Calculated properties

As measured, Si (Fd-3m) has a shear modulus of 64.1 GPa and a Young's modulus of 160 GPa (roughly). At the DFT (LDA) level, 4H-Si shows a modulus of rigidity (Hill average) of 64.81 GPa, a Hill-averaged Young's modulus of 159.0 GPa, a C11 of 192.1 GPa, a C12 of 56.90 GPa and a C13 of 40.44 GPa.